Calculated properties

r2SCAN gives Ni3Yb (space group R-3m) a formation energy of -0.28 eV/atom. In experiments on Ni3Yb (R-3m), the formation enthalpy is -104 kJ/mol.